DFT results

1. trigonal LiNbO3, +0.75% (0001) biaxial strain: SCAN calculated energy band gap 3.86 eV; vs observed: unstrained LiNbO3 (R3c): optical gap 3.8 eV (single crystal, onset of fundamental absorption, approximate)
2. Sr2HfTiO6 (space group I4/m), +3.6% biaxial strain in the (001) plane: PBEsol a 5.802 Å, lattice parameter c 7.890 Å, mass density 6.222 g/cm³, average nearest-neighbor distance 2.123 Å, shortest center-to-vertex distance in the Ti coordination polyhedron 1.912 Å, maximum first-shell bond length around titanium 2.026 Å
3. gamma-TiCu, uniaxially strained by +0.75% along [110]: PBEsol (remark: doubtful: the cell may not be fully relaxed) mean atomic volume 13.8 Å^3/atom; vs observed: unstrained TiCu (P4/nmm): volume 14.22 Å³/atom (diffraction)
4. hexagonal CoRu2Ni (space group P-6m2, no. 187): WC DOS within ~0.2 eV of EF 1.469 states/eV per atom, average Fermi velocity 2.669 10⁵ m/s, highest spin moment of any atom 0.000 μB
5. rhombohedral PbCdSSe (space group R3m, no. 160): rev-vdW-DF2 formation enthalpy -0.54 eV per atom
6. rhombohedral Bi2FeAlO6 (space group R3, no. 146), (0001)-plane biaxial strain: +3%, cell clamped out of plane: mBJ (remark: not the ground state) magnetic moment per atom 0.50 Bohr magnetons per atom
7. trigonal MnVAsP (space group P3m1, no. 156), at a pressure of 1.5 GPa: LDA DOS within ~0.2 eV of EF 0.776 states/eV per atom, average Fermi velocity 2.188 10⁵ m/s, spin polarization near EF 12.80 %, highest spin moment of any atom 1.486 μB
8. AuGaSe2 (space group P3m1): MACE-MPA-0 (machine-learned potential) mean atomic volume 26.3 Å^3/atom
9. In4TeSe2S, free-standing 2D crystal: HSE06@PBE calculated energy band gap 1.99 eV
10. monoclinic CaZrTa2O8 (space group C2, no. 5), -1% (100) biaxial strain: PBEsol maximum first-shell bond length around zirconium 2.359 Å, ε⊥ (normal to the (100) plane) 0.675 %
11. rhombohedral RuPt (space group R-3m, no. 166): PET-MAD-S 1.6 (machine-learned potential) lowest zone-centre optic mode frequency (negative when imaginary) 122.0 1/cm
12. tetragonal Cr2OSe (space group P-4m2, no. 115), alternating spin-up and spin-down (100) planes: LDA (remark: doubtful) DOS within ~0.4 eV of EF 0.623 states/eV per atom